| Compound | Symmetry | Case | experimental value | Theory | Remark | Result |
|---|---|---|---|---|---|---|
| Ag1 Al1 Ru3 W3 | Pmm2, #25 | - | - | DFT-PBEsol | - | electronic DOS in a window of about ±0.2 eV centered on the Fermi energy 0.933 states/eV per atom |
| Cu1 Te2 Ti6 | P-62m, #189 | - | - | r2SCAN+SOC | - | electronic DOS in a window of about ±0.2 eV centered on the Fermi energy 0.586 states/eV per atom |
| FeIrPdGa | F-43m | - | - | DFT-r2SCAN | - | electronic DOS in a window of about ±0.2 eV centered on the Fermi energy 0.719 states/eV per atom; avg. Fermi velocity vF 3.268 10⁵ m/s; spin polarization near the Fermi level -54.00 %; highest spin moment of any atom 3.368 μB |
| Cu2 Pd4 Si1 Y1 | R-3m, #166 | - | - | v2-sregTM | - | electronic DOS in a window of about ±0.2 eV centered on the Fermi energy 0.470 states/eV per atom |
| Ir7Sn | Fm-3m | - | - | WC | - | electronic DOS in a window of about ±0.2 eV centered on the Fermi energy 0.815 states/eV per atom |
| Pt2AgAuGa4 | Pm | +1% biaxial strain in the (010) plane | - | DFT-r2SCAN | - | electronic DOS in a window of about ±0.2 eV centered on the Fermi energy 0.238 states/eV per atom; strain energy Es 1.359 meV/atom; mean in-plane normal stress in the tension-positive convention 1.285 GPa |
| Co4 Fe3 Mn3 | P3m1, #156 | on the lattice of Fe3Co4Pd3 | - | HSEsol | - | electronic DOS in a window of about ±0.2 eV centered on the Fermi energy 0.306 states/eV per atom; spin polarization near the Fermi level -22.31 %; highest spin moment of any atom 3.952 μB |
| L12 TiPd3 | Pm-3m | +2.4% biaxial strain in the (111) plane | - | mBEEF | doubtful: the average over energy may be far from the value at the Fermi level itself, and can even change the other way | electronic DOS in a window of about ±0.2 eV centered on the Fermi energy 0.438 states/eV per atom; avg. Fermi velocity vF 2.417 10⁵ m/s |
| ScRe5 | C2/m | - | - | DFT-PBEsol | - | electronic DOS in a window of about ±0.2 eV centered on the Fermi energy 0.775 states/eV per atom; Hill-averaged shear modulus GH 125.2 GPa; isotropic Young's modulus in the Voigt–Reuss–Hill (VRH) scheme 329.4 GPa; Poisson's ratio from the Hill-averaged bulk and shear moduli 0.315; speed of sound (longitudinal, polycrystalline) 5.088 km/s; transverse wave speed cT in a polycrystalline solid 2.643 km/s |
| Mn3N2 | I4/mmm | - | ordered moment = 3.4 μB (for Mn, 11 K, neutron powder diffraction) | DFT-r2SCAN | not the ground state | electronic DOS in a window of about ±0.2 eV centered on the Fermi energy 0.562 states/eV per atom; spin polarization near the Fermi level 7.53 %; highest spin moment of any atom 3.129 μB |
| B2 Hf3 | P4/mbm, #127 | - | - | DFT-HSE06 | - | electronic DOS in a window of about ±0.2 eV centered on the Fermi energy 0.722 states/eV per atom |
| UNi5Al2 | I4/mmm | - | - | DFT-HSE06 | - | electronic DOS in a window of about ±0.2 eV centered on the Fermi energy 0.239 states/eV per atom; spin polarization near the Fermi level 0.18 %; highest spin moment of any atom 1.766 μB |
| Pd1 Pt2 Sb2 | R-3m, #166 | -1% uniaxial strain along [11-20] | - | DFT-r2SCAN | - | electronic DOS in a window of about ±0.2 eV centered on the Fermi energy 0.356 states/eV per atom; strain energy Es 0.387 meV/atom; axial stress under uniaxial loading (tensile positive) -0.659 GPa |
| Mn1 Se3 Ta1 | P21/m, #11 | - | - | rVV10 | - | electronic DOS in a window of about ±0.2 eV centered on the Fermi energy 0.550 states/eV per atom; highest spin moment of any atom 3.192 μB |
| B1 Ir4 | R-3m, #166 | - | - | WC | - | electronic DOS in a window of about ±0.2 eV centered on the Fermi energy 0.932 states/eV per atom |
| Ge2 Ir1 | Fm-3m, #225 | - | - | BEEF-vdW | - | electronic DOS in a window of about ±0.2 eV centered on the Fermi energy 0.419 states/eV per atom; avg. Fermi velocity vF 7.185 10⁵ m/s; Hill-averaged shear modulus GH 22.67 GPa; isotropic Young's modulus in the Voigt–Reuss–Hill (VRH) scheme 64.26 GPa; elastic modulus C11 156.1 GPa; elastic modulus C12 115.7 GPa |
| H4 Sr1 Ti1 | R-3m, #166 | at 4 GPa | - | vdW-DF3-opt2 | - | electronic DOS in a window of about ±0.2 eV centered on the Fermi energy 0.344 states/eV per atom |
| Hf2MoSiC4 | P3m1 | - | - | AM05 | - | electronic DOS in a window of about ±0.2 eV centered on the Fermi energy 0.357 states/eV per atom |
| Co4 Fe4 Mn1 Ni1 | P4mm, #99 | - | - | DFT-r2SCAN | - | electronic DOS in a window of about ±0.2 eV centered on the Fermi energy 0.841 states/eV per atom; spin polarization near the Fermi level -57.70 %; highest spin moment of any atom 3.099 μB |
| As2 Mg6 Mn1 | P-62m, #189 | -0.75% uniaxial strain along [0001] | - | DFT-PBEsol | - | electronic DOS in a window of about ±0.2 eV centered on the Fermi energy 0.604 states/eV per atom; spin polarization near the Fermi level -50.77 %; highest spin moment of any atom 3.401 μB; element-resolved orbital moment for the most magnetic element 0.033 μB; strain energy Es 0.196 meV/atom; axial stress under uniaxial loading (tensile positive) -0.404 GPa |
| Ca1 Sc2 Zn6 | P6/mmm, #191 | - | - | optB88-vdW | - | electronic DOS in a window of about ±0.2 eV centered on the Fermi energy 0.602 states/eV per atom |
| Co5 Cu1 Pt2 | Cmmm, #65 | - | - | DFT-r2SCAN | - | electronic DOS in a window of about ±0.2 eV centered on the Fermi energy 0.846 states/eV per atom; spin polarization near the Fermi level -68.87 %; highest spin moment of any atom 2.065 μB; element-resolved orbital moment for the most magnetic element 0.081 μB |
| Nb1 S4 Sn1 | P2/m, #10 | on the lattice of NbPtS4 | - | rVV10 | - | electronic DOS in a window of about ±0.2 eV centered on the Fermi energy 0.482 states/eV per atom |
| TaNi3 | Pmmn | +2% uniaxial strain along [100], other dimensions held | - | mBEEF | - | electronic DOS in a window of about ±0.2 eV centered on the Fermi energy 0.604 states/eV per atom |
| Fe1 Ge2 Lu1 | Cmcm, #63 | -4.5% biaxial strain in the (001) plane | - | DFT-HSE06 | doubtful: the k-mesh, or the interpolation on it, may be too coarse | electronic DOS in a window of about ±0.2 eV centered on the Fermi energy 0.539 states/eV per atom |
| Ti2MoC2 | P-6m2 | - | - | DFT-r2SCAN | - | electronic DOS in a window of about ±0.2 eV centered on the Fermi energy 0.415 states/eV per atom |
| Mo1 Te4 Ti1 | P2/m, #10 | on the lattice of HfTiTe4 | - | vdW-DF-cx | - | electronic DOS in a window of about ±0.2 eV centered on the Fermi energy 0.772 states/eV per atom; spin polarization near the Fermi level 18.92 %; highest spin moment of any atom 1.252 μB |
| Cu3 Pt1 | Pmm2, #25 | -2% uniaxial strain along [010] | - | DFT-r2SCAN | - | electronic DOS in a window of about ±0.2 eV centered on the Fermi energy 0.304 states/eV per atom; avg. Fermi velocity vF 6.681 10⁵ m/s; strain energy Es 3.953 meV/atom; axial stress under uniaxial loading (tensile positive) -4.688 GPa |
| ScGe2 (scandium digermanide) | Cmcm, #63 | -2.4% biaxial strain in the (001) plane, other dimensions held | - | HISS | - | electronic DOS in a window of about ±0.2 eV centered on the Fermi energy 0.271 states/eV per atom; strain energy Es 13.70 meV/atom; mean in-plane normal stress in the tension-positive convention -5.435 GPa |
| Co1 Fe2 Ni4 | Imm2, #44 | on the lattice of Fe2PtNi4 | - | DFT-PBEsol | - | electronic DOS in a window of about ±0.2 eV centered on the Fermi energy 1.068 states/eV per atom; spin polarization near the Fermi level -69.32 %; highest spin moment of any atom 2.773 μB |
| Al2 Ni1 | I41/amd, #141 | - | - | DFT-PBEsol | - | electronic DOS in a window of about ±0.2 eV centered on the Fermi energy 0.409 states/eV per atom |
| LiMgPdSn-type CrFeCoGe | - | +1.6% biaxial strain in the (001) plane | - | HSE12s | - | electronic DOS in a window of about ±0.2 eV centered on the Fermi energy 0.432 states/eV per atom; spin polarization near the Fermi level -28.99 %; highest spin moment of any atom 2.889 μB |